Relaxed structures from a DFT study of interstitial Pd in SrBi2Ta2O9 (Cmc21)

They can include metastable forms and reference structures, such as a clean host or a free molecule. Learned potentials proposed many of the starting structures, and made any amorphous part.

A periodic cell (Bi16O72PdSr8Ta16, charge +2), relaxed in DD-RSH-CAM with forces of up to 0.11 eV/Å left:
113
Lattice="0 0 -11.1166 0 11.1055 -5.5583 12.5713 -2.7764 0" pbc="T T T"
O 1.699 8.326 -15.451
O 10.498 8.334 -15.503
O 6.258 8.518 -15.198
O 3.907 7.229 -14.173
O 12.557 3.953 -14.084
O 8.667 4.536 -14.109
Ta 10.506 4.167 -14
Ta 2.082 6.937 -14.023
Sr 12.556 6.931 -14.029
Bi 5.193 9.774 -13.701
Bi 5.108 4.054 -13.475
Bi 7.636 6.723 -13.446
O 1.724 2.737 -12.672
O 10.511 2.721 -12.703
O 2.058 5.502 -12.689
O 10.875 5.525 -12.658
O 1.713 8.287 -12.655
O 10.521 8.281 -12.712
O 6.343 8.329 -12.53
O 6.367 5.422 -12.402
O 6.237 2.679 -12.291
O 8.649 6.608 -11.379
O 8.657 1.002 -11.328
Ta 1.967 4.066 -11.315
Sr 12.55 4.164 -11.25
O 0.018 4.396 -11.291
O 3.918 9.461 -11.342
Ta 2.025 9.697 -11.268
O 0.005 9.902 -11.288
Sr 12.542 -1.466 -11.247
Ta 10.486 1.362 -11.228
Ta 10.473 6.925 -11.232
O 3.919 3.871 -11.14
Bi 5.049 7.663 -11.021
Bi 7.635 -1.207 -10.668
Bi 5.015 1.587 -10.602
Bi 7.428 4.309 -10.628
O 2.037 0.003 -9.918
O 10.903 0.006 -9.904
O 1.659 2.743 -9.91
O 10.512 2.786 -9.927
O 2.087 5.492 -9.89
O 10.853 5.56 -9.887
O 1.739 8.326 -9.892
O 10.514 8.355 -9.927
Pd 4.064 5.389 -9.793
O 6.326 0.068 -9.553
O 6.103 5.541 -9.578
O 6.26 8.631 -9.648
O 6.289 2.801 -9.498
O 8.684 -1.026 -8.646
O 3.9 1.654 -8.582
O 8.639 4.481 -8.556
O 0.015 6.695 -8.598
O 3.881 7.027 -8.614
O 12.557 -1.635 -8.546
Ta 10.518 -1.393 -8.464
Ta 2.045 1.395 -8.457
Sr 12.559 1.391 -8.457
Ta 10.46 4.173 -8.474
Sr 12.543 6.962 -8.47
Ta 1.981 6.973 -8.406
Bi 7.464 6.702 -7.854
Bi 7.635 1.25 -7.837
Bi 5.082 9.576 -7.81
Bi 5.062 3.85 -7.659
O 10.542 2.734 -7.158
O 10.537 8.294 -7.158
O 2.002 -0.04 -7.147
O 10.876 -0.039 -7.118
O 1.697 2.751 -7.116
O 1.984 5.518 -7.111
O 10.902 5.503 -7.124
O 1.697 8.307 -7.108
O 6.38 -0.1 -6.833
O 6.245 8.155 -6.816
O 6.304 5.368 -6.712
O 6.386 2.605 -6.631
O 8.655 6.586 -5.92
O 8.684 1.04 -5.822
O 12.56 7.122 -5.757
O 3.905 9.383 -5.814
Sr 12.552 -1.421 -5.686
Ta 10.533 1.382 -5.682
O 12.562 1.579 -5.736
O 3.898 3.804 -5.739
Ta 2.048 4.142 -5.664
Ta 10.501 6.91 -5.701
Ta 2.069 9.714 -5.658
Sr 12.548 4.144 -5.648
Bi 7.67 -1.094 -5.061
Bi 7.559 4.342 -5.062
Bi 5.029 7.109 -5.062
Bi 5.057 1.532 -5.006
O 2.032 0.013 -4.374
O 10.514 2.795 -4.361
O 10.876 0.009 -4.34
O 1.678 2.773 -4.328
O 2.016 5.549 -4.342
O 10.836 5.558 -4.341
O 6.416 0.24 -3.988
O 6.326 5.702 -3.984
O 6.231 2.982 -3.935
O 8.686 -0.99 -3.023
O 0.001 1.172 -2.976
O 3.907 1.674 -3.041
Ta 10.521 -1.374 -2.895
Ta 2.071 1.341 -2.945
Sr 12.549 1.402 -2.939
Bi 7.552 1.262 -2.256
O 2.029 -0.044 -1.59
O 10.903 -0.02 -1.543
O 6.343 -0.14 -1.228

A periodic cell (Bi16O72PdSr8Ta16, charge +1, net moment 1 μB), relaxed in DD-RSH-CAM with forces of up to 0.12 eV/Å left:
113
Lattice="0 0 -11.1166 0 11.1055 -5.5583 12.5713 -2.7764 0" pbc="T T T"
O 1.654 8.35 -15.451
O 10.487 8.364 -15.478
O 6.214 8.481 -15.102
O 12.556 3.949 -14.112
O 8.654 4.521 -14.141
Ta 1.971 7.004 -14.063
O 3.873 7.369 -14.082
Ta 10.471 4.177 -14.003
Sr 12.535 6.976 -14.01
Bi 7.52 6.753 -13.37
Bi 5.019 9.484 -13.404
O 1.673 2.749 -12.663
O 10.501 2.736 -12.707
O 10.881 5.519 -12.658
O 1.948 5.561 -12.681
O 1.651 8.326 -12.667
O 10.511 8.289 -12.704
Pd 4.101 5.787 -12.542
O 6.275 2.485 -12.399
O 6.302 5.407 -12.348
O 6.263 8.22 -12.309
O 8.678 0.984 -11.366
O 8.663 6.584 -11.358
O 12.538 1.593 -11.314
O 3.854 3.817 -11.324
O 12.557 7.165 -11.301
O 3.891 9.403 -11.349
Sr 12.546 -1.415 -11.223
Ta 10.511 1.378 -11.217
Ta 2.026 4.116 -11.195
Sr 12.563 4.141 -11.222
Ta 10.502 6.925 -11.23
Ta 2.046 9.702 -11.227
Bi 7.47 4.401 -10.685
Bi 7.56 -1.244 -10.578
Bi 5.044 1.563 -10.592
Bi 5.033 7.252 -10.434
O 2.024 0.023 -9.916
O 10.876 0.017 -9.873
O 1.64 2.785 -9.873
O 10.507 2.801 -9.917
O 2.011 5.568 -9.901
O 10.879 5.567 -9.883
O 1.689 8.34 -9.886
O 10.508 8.352 -9.922
O 6.217 2.969 -9.598
O 6.36 0.165 -9.549
O 6.318 5.742 -9.516
O 6.341 8.52 -9.431
O 3.883 1.732 -8.596
O 8.653 4.54 -8.587
O 12.555 -1.618 -8.525
O 8.663 -0.999 -8.534
O 12.56 3.956 -8.519
Ta 10.47 4.184 -8.455
Sr 12.552 6.944 -8.456
O 3.881 7.298 -8.526
Ta 10.51 -1.374 -8.438
Ta 2.05 1.389 -8.438
Sr 12.553 1.414 -8.429
Ta 2.024 6.947 -8.439
Bi 7.625 1.172 -7.886
Bi 5.032 3.986 -7.86
Bi 7.555 6.743 -7.85
Bi 5.055 9.555 -7.774
O 2.036 -0.025 -7.134
O 10.9 -0.029 -7.098
O 10.499 2.74 -7.148
O 1.676 2.753 -7.098
O 2.023 5.526 -7.13
O 10.863 5.527 -7.101
O 1.664 8.31 -7.096
O 10.496 8.288 -7.145
O 6.239 2.568 -6.855
O 6.346 5.364 -6.782
O 6.332 -0.091 -6.749
O 6.217 8.109 -6.73
O 8.687 0.979 -5.828
O 3.894 3.835 -5.836
O 8.663 6.547 -5.783
O 3.884 9.392 -5.798
Sr 12.567 -1.406 -5.674
Ta 10.518 1.379 -5.665
O 12.561 1.614 -5.742
Sr 12.533 4.149 -5.699
Ta 2.077 4.154 -5.675
Ta 10.5 6.929 -5.663
O 12.547 7.164 -5.75
Ta 2.051 9.732 -5.696
Bi 5.182 1.365 -5.328
Bi 7.627 -1.223 -5.063
Bi 7.606 4.4 -5.114
Bi 5.059 7.087 -5.09
O 2.026 0.025 -4.353
O 10.499 2.804 -4.362
O 10.892 0.017 -4.322
O 1.695 2.796 -4.311
O 2.067 5.58 -4.344
O 10.873 5.571 -4.32
O 6.309 2.814 -4.165
O 6.384 0.122 -4.041
O 6.352 5.699 -4.048
O 12.562 -1.619 -2.967
O 8.684 -1.032 -3.046
O 3.907 1.691 -2.965
Ta 10.529 -1.386 -2.887
Ta 2.045 1.397 -2.909
Sr 12.56 1.406 -2.894
Bi 5.071 3.526 -2.609
Bi 7.661 1.097 -2.277
O 2.027 -0.033 -1.585
O 10.876 -0.034 -1.545
O 6.419 -0.248 -1.211

A periodic cell (Bi16O72PdSr8Ta16), relaxed in DD-RSH-CAM with forces of up to 0.11 eV/Å left:
113
Lattice="0 0 -11.1166 0 11.1055 -5.5583 12.5713 -2.7764 0" pbc="T T T"
O 10.544 8.364 -15.503
O 1.692 8.344 -15.45
O 6.245 8.51 -15.158
O 8.701 4.524 -14.171
O 3.913 7.272 -14.184
O 0.015 6.71 -14.073
Ta 10.535 4.17 -14.02
Ta 2.094 6.951 -14.027
Sr 0.018 9.727 -14.02
Bi 5.147 9.622 -13.552
Bi 5.069 3.966 -13.467
Bi 7.579 6.724 -13.414
O 10.507 2.72 -12.725
O 2.104 5.497 -12.72
O 10.894 5.513 -12.671
O 1.719 8.289 -12.667
O 10.525 8.286 -12.729
O 6.246 2.586 -12.367
O 6.363 5.364 -12.38
O 6.27 8.201 -12.418
O 3.831 3.492 -11.569
O 0.009 4.375 -11.373
O 8.691 6.583 -11.394
O 8.693 0.997 -11.32
Ta 2.017 4.114 -11.288
O 3.916 9.353 -11.3
Ta 2.072 9.704 -11.251
O 0.005 9.936 -11.349
Sr -0.001 1.339 -11.238
Ta 10.522 1.368 -11.24
Sr 0.009 6.926 -11.244
Ta 10.521 6.927 -11.247
Bi 7.606 -1.206 -10.653
Bi 5.075 1.575 -10.677
Bi 5.041 7.4 -10.745
Bi 7.553 4.373 -10.604
Pd 4.123 4.943 -9.975
O 2.05 0.026 -9.945
O 10.936 0.024 -9.896
O 1.668 2.787 -9.901
O 10.565 2.802 -9.94
O 1.91 5.605 -9.936
O 10.896 5.571 -9.895
O 1.648 8.359 -9.904
O 10.51 8.353 -9.949
O 6.317 2.865 -9.57
O 6.406 5.789 -9.577
O 6.297 8.575 -9.555
O 6.362 0.079 -9.509
O 8.71 -1.02 -8.619
O 3.914 1.709 -8.593
O 8.687 4.508 -8.599
O 3.863 7.493 -8.582
Ta 10.54 -1.383 -8.465
O 0.011 1.148 -8.531
Ta 2.085 1.395 -8.472
O 12.566 3.97 -8.485
Sr 0.022 4.196 -8.467
Ta 10.524 4.175 -8.461
Ta 2.072 6.972 -8.467
Sr -0.001 9.717 -8.458
Bi 7.585 1.196 -7.894
Bi 7.517 6.747 -7.907
Bi 5.015 9.53 -7.829
Bi 5.043 3.901 -7.713
O 2.071 -0.046 -7.166
O 10.512 2.728 -7.166
O 2.114 5.526 -7.167
O 10.514 8.286 -7.161
O 10.908 -0.03 -7.114
O 1.709 2.75 -7.125
O 10.866 5.525 -7.103
O 1.666 8.3 -7.103
O 6.387 -0.163 -6.809
O 6.351 5.378 -6.771
O 6.22 8.137 -6.81
O 6.306 2.558 -6.736
O 8.701 1.01 -5.795
O 3.913 3.792 -5.792
O 0.031 4.396 -5.809
O 8.68 6.56 -5.751
O 3.897 9.356 -5.83
O 0.01 9.928 -5.776
Sr 0.015 1.36 -5.7
Ta 10.526 1.368 -5.693
Ta 2.055 4.156 -5.692
Sr 0.008 6.932 -5.69
Ta 10.499 6.919 -5.68
Ta 2.058 9.701 -5.69
Bi 7.647 -1.142 -5.058
Bi 7.599 4.377 -5.074
Bi 5.054 7.107 -5.089
Bi 5.085 1.543 -5.047
O 2.043 0.034 -4.394
O 10.567 2.799 -4.385
O 2.045 5.574 -4.382
O 10.926 0.02 -4.344
O 1.677 2.798 -4.348
O 10.92 5.57 -4.332
O 6.42 0.215 -4.003
O 6.262 2.954 -4.002
O 6.365 5.728 -4.027
O 8.706 -1.005 -3.056
O 3.891 1.74 -3.052
O 12.561 -1.646 -3.015
Ta 10.543 -1.388 -2.905
Ta 2.064 1.391 -2.92
Sr 12.565 1.411 -2.924
Bi 7.579 1.208 -2.278
O 2.061 -0.04 -1.614
O 10.894 -0.041 -1.554
O 1.599 2.728 -1.587
O 6.391 -0.166 -1.192

A periodic cell (Bi16O72PdSr8Ta16), relaxed in HSE06:
113
Lattice="0 0 -11.1166 0 11.1055 -5.5583 12.5713 -2.7764 0" pbc="T T T"
O 10.51 8.387 -15.516
O 1.705 8.357 -15.425
O 6.285 8.462 -15.161
O 3.946 7.279 -14.162
O 8.677 4.532 -14.149
O 0.017 6.697 -14.064
Ta 10.518 4.171 -14.012
Ta 2.119 6.952 -14.019
Sr 0.018 9.722 -14.007
Bi 5.149 9.638 -13.608
Bi 5.067 3.983 -13.522
Bi 7.58 6.735 -13.47
O 10.469 2.7 -12.736
O 2.131 5.475 -12.736
O 10.488 8.263 -12.741
O 10.89 5.502 -12.646
O 1.731 8.278 -12.641
O 6.284 2.636 -12.364
O 6.329 5.409 -12.379
O 6.323 8.256 -12.419
O 3.849 3.478 -11.57
O 0.003 4.393 -11.363
O 8.66 6.57 -11.374
O 8.665 0.992 -11.298
Ta 2.022 4.112 -11.287
O 3.94 9.368 -11.275
O 0.003 9.949 -11.336
Sr 12.566 -1.434 -11.224
Ta 10.5 1.369 -11.233
Sr 0.008 6.933 -11.229
Ta 10.498 6.929 -11.24
Ta 2.086 9.707 -11.242
Bi 5.056 7.387 -10.807
Bi 7.607 -1.224 -10.712
Bi 5.083 1.561 -10.734
Bi 7.546 4.359 -10.66
O 2.085 0.047 -9.957
O 10.53 2.824 -9.951
Pd 4.113 4.958 -10.014
O 10.473 8.377 -9.961
O 10.928 0.036 -9.873
O 1.67 2.795 -9.88
O 1.931 5.625 -9.945
O 10.887 5.584 -9.873
O 1.658 8.372 -9.878
O 6.345 2.823 -9.564
O 6.357 5.745 -9.578
O 6.331 8.527 -9.552
O 6.341 0.04 -9.516
O 8.686 -1.014 -8.601
O 3.943 1.707 -8.561
O 8.658 4.518 -8.58
O 3.894 7.493 -8.552
Ta 10.522 -1.383 -8.459
O 0.012 1.133 -8.519
Ta 2.104 1.394 -8.466
O 12.564 3.955 -8.474
Sr 0.022 4.193 -8.451
Ta 10.502 4.174 -8.453
Ta 2.093 6.972 -8.459
Sr 12.569 6.936 -8.441
Bi 7.515 6.757 -7.959
Bi 7.591 1.202 -7.943
Bi 5.02 9.538 -7.882
Bi 5.044 3.897 -7.749
O 2.1 -0.07 -7.178
O 10.476 2.705 -7.179
O 2.145 5.504 -7.177
O 10.477 8.261 -7.174
O 10.902 -0.042 -7.091
O 1.719 2.738 -7.102
O 10.856 5.512 -7.079
O 1.673 8.286 -7.079
O 6.348 -0.118 -6.799
O 6.323 5.419 -6.764
O 6.263 8.183 -6.806
O 6.357 2.596 -6.716
O 8.677 1.007 -5.773
O 3.939 3.784 -5.765
O 0.03 4.409 -5.794
O 3.926 9.351 -5.811
O 0.011 9.944 -5.762
Sr 0.016 1.364 -5.685
Ta 10.509 1.372 -5.685
Ta 2.075 4.157 -5.683
O 8.653 6.562 -5.729
Sr 0.007 6.936 -5.672
Ta 10.481 6.921 -5.672
Ta 2.079 9.701 -5.683
Bi 7.642 -1.154 -5.111
Bi 5.09 1.523 -5.095
Bi 7.604 4.367 -5.124
Bi 5.059 7.094 -5.145
O 2.07 0.058 -4.407
O 10.53 2.823 -4.395
O 2.079 5.598 -4.393
O 10.916 0.031 -4.324
O 1.684 2.809 -4.325
O 10.911 5.583 -4.308
O 6.385 0.17 -3.999
O 6.306 2.908 -3.993
O 6.332 5.681 -4.023
O 12.559 -1.662 -3.005
O 8.68 -1 -3.042
O 3.919 1.742 -3.032
Ta 10.523 -1.388 -2.899
Ta 2.084 1.391 -2.914
Sr 12.562 1.406 -2.913
Bi 7.581 1.224 -2.332
O 2.091 -0.064 -1.627
O 1.595 2.711 -1.569
O 10.882 -0.053 -1.531
O 6.363 -0.124 -1.192

A periodic cell (Bi16O72PdSr8Ta16, charge +2), relaxed in HSE06:
113
Lattice="0 0 -11.1166 0 11.1055 -5.5583 12.5713 -2.7764 0" pbc="T T T"
O 10.488 8.392 -15.492
O 1.734 8.382 -15.429
O 6.265 8.393 -15.07
O 8.612 4.512 -14.145
O 0.016 6.709 -14.066
Ta 1.967 7.035 -14.086
Ta 10.435 4.19 -14.005
Sr 12.537 6.999 -14.002
O 3.937 7.244 -13.901
Bi 7.449 6.796 -13.464
Bi 5.02 9.502 -13.434
O 10.476 2.735 -12.721
O 10.859 5.527 -12.654
O 2.082 5.587 -12.672
O 1.667 8.343 -12.658
O 10.481 8.297 -12.721
O 1.743 2.762 -12.644
Pd 4.072 5.704 -12.564
O 6.286 2.546 -12.431
O 6.12 5.545 -12.374
O 6.315 8.311 -12.274
O 3.907 4.055 -11.379
O 0.016 4.42 -11.354
O 8.648 1.002 -11.337
O 8.621 6.596 -11.339
O 12.556 7.186 -11.31
O 3.925 9.44 -11.328
Sr 12.553 -1.412 -11.224
Ta 10.469 1.379 -11.233
Ta 1.991 4.132 -11.174
Sr 12.551 4.176 -11.217
Ta 10.465 6.936 -11.238
Ta 2.057 9.709 -11.225
Bi 5.1 1.52 -10.673
Bi 7.475 4.417 -10.696
Bi 7.563 -1.273 -10.635
Bi 5.04 7.283 -10.471
O 2.068 0.062 -9.935
O 10.902 0.051 -9.876
O 1.704 2.805 -9.862
O 10.511 2.826 -9.943
O 2.018 5.597 -9.887
O 10.871 5.597 -9.879
O 1.705 8.36 -9.87
O 10.486 8.384 -9.933
O 6.321 0.114 -9.569
O 6.274 2.922 -9.611
O 6.277 5.712 -9.504
O 6.414 8.482 -9.412
O 8.62 4.526 -8.66
O 8.651 -0.989 -8.564
O 3.937 1.742 -8.57
O 0.003 1.178 -8.518
O 12.548 3.97 -8.501
Ta 10.47 4.187 -8.47
Sr 12.547 6.958 -8.455
O 3.912 7.322 -8.49
Ta 10.506 -1.36 -8.448
Ta 2.1 1.388 -8.426
Sr 12.556 1.421 -8.408
Ta 2.053 6.966 -8.43
Bi 7.638 1.207 -7.951
Bi 5.035 3.985 -7.922
Bi 7.569 6.782 -7.907
Bi 5.054 9.595 -7.828
O 10.466 2.746 -7.162
O 10.493 8.283 -7.151
O 2.082 -0.031 -7.147
O 10.882 -0.017 -7.091
O 1.714 2.764 -7.086
O 2.052 5.535 -7.127
O 10.828 5.531 -7.096
O 1.673 8.32 -7.076
O 6.297 2.63 -6.868
O 6.325 -0.069 -6.792
O 6.297 5.451 -6.772
O 6.271 8.171 -6.72
O 8.658 1.012 -5.836
O 3.943 3.857 -5.804
O 3.929 9.424 -5.811
Sr 12.566 -1.388 -5.678
Ta 10.496 1.389 -5.67
O 12.564 1.63 -5.737
Ta 2.112 4.166 -5.678
Sr 12.534 4.16 -5.709
O 8.643 6.573 -5.746
Ta 10.489 6.934 -5.662
O 12.563 7.169 -5.732
Ta 2.09 9.763 -5.715
Bi 5.181 1.353 -5.391
Bi 7.634 4.377 -5.186
Bi 5.113 7.024 -5.207
Bi 7.632 -1.243 -5.125
O 2.029 0.057 -4.373
O 10.487 2.836 -4.372
O 10.865 0.036 -4.309
O 1.716 2.827 -4.297
O 2.097 5.61 -4.347
O 10.883 5.577 -4.303
O 6.412 2.737 -4.189
O 6.348 0.076 -4.053
O 6.331 5.628 -4.069
O 8.657 -1.031 -3.001
O 0.004 1.186 -2.951
O 3.949 1.649 -3.002
Ta 10.503 -1.38 -2.89
Ta 2.062 1.412 -2.923
Sr 12.553 1.398 -2.912
Bi 5.078 3.514 -2.735
Bi 7.646 1.114 -2.36
O 2.057 -0.033 -1.607
O 10.874 -0.021 -1.531
O 6.365 -0.168 -1.204

A periodic cell (Bi16O72PdSr8Ta16), relaxed in DD-RSH-CAM with forces of up to 0.15 eV/Å left:
113
Lattice="0 0 -11.1166 0 11.1055 -5.5583 12.5713 -2.7764 0" pbc="T T T"
O 10.526 8.366 -15.512
O 1.69 8.356 -15.45
O 6.253 8.492 -15.147
O 8.705 4.539 -14.181
O 3.909 7.289 -14.171
O 0.014 6.72 -14.092
Ta 10.53 4.18 -14.02
Ta 2.085 6.961 -14.022
Sr 0.017 9.731 -14.018
Bi 5.075 3.957 -13.482
Bi 5.121 9.582 -13.501
Bi 7.597 6.746 -13.45
O 10.507 2.727 -12.724
O 2.076 5.518 -12.712
O 10.91 5.514 -12.669
O 1.709 8.304 -12.667
O 10.521 8.282 -12.731
O 6.443 5.345 -12.446
O 6.273 8.188 -12.399
O 6.243 2.588 -12.335
O 3.722 3.455 -11.631
O 8.696 6.539 -11.408
O 8.684 0.999 -11.33
Ta 1.988 4.142 -11.268
O 0.004 4.397 -11.345
O 12.569 7.165 -11.324
O 3.913 9.398 -11.345
Sr 12.562 -1.427 -11.229
Ta 10.505 1.373 -11.238
Sr 0.012 6.94 -11.236
Ta 10.517 6.93 -11.241
Ta 2.063 9.724 -11.245
Bi 7.544 4.394 -10.661
Bi 4.998 7.404 -10.699
Bi 7.612 -1.24 -10.636
Bi 5.135 1.534 -10.634
Pd 4.597 4.727 -10.287
O 10.466 8.365 -9.957
O 2.056 0.035 -9.937
O 10.917 0.034 -9.891
O 1.665 2.802 -9.884
O 10.538 2.813 -9.942
O 1.992 5.587 -9.932
O 10.901 5.579 -9.889
O 1.678 8.358 -9.907
O 6.399 5.821 -9.613
O 6.265 8.612 -9.556
O 6.379 0.073 -9.522
O 6.409 2.768 -9.459
O 8.699 -1.048 -8.627
O 8.693 4.559 -8.571
O 3.883 7.416 -8.608
Ta 10.534 -1.381 -8.461
O -0.001 1.154 -8.542
Ta 2.077 1.405 -8.47
O 3.912 1.726 -8.532
Sr 0.006 4.194 -8.454
Ta 10.512 4.18 -8.46
O 0.011 6.732 -8.508
Ta 2.075 6.957 -8.467
Sr 0.014 9.714 -8.456
Bi 7.562 1.218 -7.899
Bi 7.553 6.723 -7.858
Bi 5.046 9.539 -7.826
Bi 5.006 3.862 -7.732
O 2.034 -0.032 -7.162
O 10.502 2.729 -7.17
O 2.122 5.522 -7.164
O 10.505 8.286 -7.169
O 10.889 -0.032 -7.108
O 1.69 2.757 -7.119
O 10.897 5.521 -7.103
O 1.689 8.306 -7.106
O 6.366 -0.156 -6.799
O 6.347 5.36 -6.791
O 6.231 8.145 -6.788
O 6.289 2.564 -6.705
O 8.691 1.02 -5.755
O 3.898 3.77 -5.777
O 0.023 4.409 -5.802
O 8.684 6.552 -5.801
O 3.904 9.371 -5.801
O 0.002 9.94 -5.771
Sr 0.009 1.366 -5.692
Ta 10.511 1.38 -5.686
Ta 2.048 4.158 -5.682
Sr 0.012 6.94 -5.683
Ta 10.517 6.922 -5.684
Ta 2.072 9.709 -5.688
Bi 7.625 -1.129 -5.067
Bi 7.571 4.355 -5.097
Bi 5.045 7.114 -5.09
Bi 5.054 1.538 -5.048
O 2.042 0.038 -4.384
O 10.559 2.808 -4.383
O 2.052 5.58 -4.377
O 10.924 0.027 -4.342
O 1.653 2.804 -4.341
O 10.91 5.581 -4.33
O 6.397 0.219 -3.988
O 6.246 2.949 -3.989
O 6.367 5.73 -4.047
O 12.543 -1.666 -3.029
O 8.697 -0.974 -3.046
O 3.871 1.765 -3.046
Ta 10.534 -1.381 -2.906
Ta 2.044 1.413 -2.904
Sr 12.549 1.425 -2.924
Bi 7.584 1.197 -2.284
O 2.05 -0.026 -1.602
O 1.531 2.732 -1.591
O 10.895 -0.036 -1.548
O 6.377 -0.158 -1.19

A periodic cell (Bi16O72PdSr8Ta16, charge +2), relaxed in DD-RSH-CAM:
113
Lattice="0 0 -11.1166 0 11.1055 -5.5583 12.5713 -2.7764 0" pbc="T T T"
O 1.728 8.368 -15.454
O 10.516 8.376 -15.486
O 6.242 8.431 -15.071
O 8.641 4.494 -14.158
O 0.016 6.723 -14.067
Ta 1.96 7.04 -14.096
Ta 10.461 4.189 -14.01
Sr 12.536 7.004 -14.017
O 3.918 7.236 -13.919
Bi 7.442 6.798 -13.384
Bi 5.017 9.514 -13.379
O 1.736 2.775 -12.669
O 10.506 2.754 -12.716
O 10.865 5.54 -12.675
O 2.084 5.606 -12.675
O 10.52 8.319 -12.716
O 1.664 8.357 -12.684
Pd 4.065 5.715 -12.574
O 6.26 2.487 -12.438
O 6.108 5.564 -12.347
O 6.293 8.304 -12.269
O 8.677 1.02 -11.358
O 3.88 4.079 -11.394
O 0.015 4.412 -11.382
O 8.645 6.62 -11.363
O 3.898 9.46 -11.363
O 12.556 7.172 -11.322
Sr 12.551 -1.417 -11.239
Ta 10.496 1.381 -11.242
Ta 1.983 4.131 -11.187
Sr 12.553 4.175 -11.234
Ta 10.484 6.937 -11.247
Ta 2.041 9.711 -11.236
Bi 7.563 -1.271 -10.575
Bi 5.088 1.523 -10.587
Bi 7.473 4.409 -10.632
Bi 5.061 7.257 -10.432
O 2.025 0.041 -9.928
O 10.91 0.042 -9.899
O 1.7 2.797 -9.89
O 10.551 2.809 -9.939
O 1.972 5.582 -9.888
O 10.87 5.589 -9.902
O 1.703 8.352 -9.895
O 10.523 8.367 -9.928
O 6.352 0.141 -9.562
O 6.249 2.95 -9.601
O 6.304 5.737 -9.489
O 6.393 8.499 -9.41
O 8.643 4.505 -8.689
O 8.675 -0.986 -8.572
O 3.911 1.709 -8.598
Ta 10.524 -1.357 -8.454
O 0.001 1.195 -8.536
O 12.544 3.995 -8.516
Ta 10.491 4.186 -8.478
Sr 12.545 6.956 -8.471
O 3.89 7.291 -8.513
Ta 2.074 1.389 -8.437
Sr 12.556 1.429 -8.425
Ta 2.039 6.966 -8.445
Bi 7.646 1.2 -7.892
Bi 5.036 3.999 -7.844
Bi 7.565 6.769 -7.837
Bi 5.061 9.577 -7.777
O 10.504 2.763 -7.158
O 2.037 -0.006 -7.139
O 10.89 -0.006 -7.113
O 1.709 2.777 -7.111
O 10.827 5.542 -7.119
O 2.006 5.553 -7.128
O 1.674 8.333 -7.104
O 10.528 8.302 -7.144
O 6.262 2.59 -6.861
O 6.332 -0.073 -6.78
O 6.327 5.407 -6.763
O 6.232 8.12 -6.715
O 8.683 1.031 -5.856
O 12.565 1.615 -5.752
O 3.912 3.89 -5.835
O 8.664 6.578 -5.767
O 3.904 9.445 -5.827
Sr 12.566 -1.391 -5.694
Ta 10.515 1.391 -5.675
Ta 2.085 4.173 -5.688
Sr 12.535 4.161 -5.726
Ta 10.505 6.933 -5.668
O 12.559 7.149 -5.747
Ta 2.069 9.764 -5.724
Bi 5.201 1.332 -5.368
Bi 7.636 -1.256 -5.056
Bi 7.631 4.378 -5.111
Bi 5.117 7.04 -5.13
O 2.002 0.039 -4.364
O 10.526 2.821 -4.369
O 10.872 0.029 -4.33
O 1.717 2.817 -4.32
O 2.058 5.599 -4.347
O 10.888 5.57 -4.324
O 6.354 2.772 -4.19
O 6.383 0.101 -4.058
O 6.359 5.665 -4.059
O 8.682 -1.052 -3.031
O 0.005 1.202 -2.968
O 3.924 1.64 -3.002
Ta 10.524 -1.381 -2.898
Ta 2.04 1.41 -2.933
Sr 12.556 1.404 -2.924
Bi 5.047 3.457 -2.69
Bi 7.651 1.101 -2.293
O 2.014 -0.011 -1.596
O 10.876 -0.012 -1.555
O 6.412 -0.231 -1.208
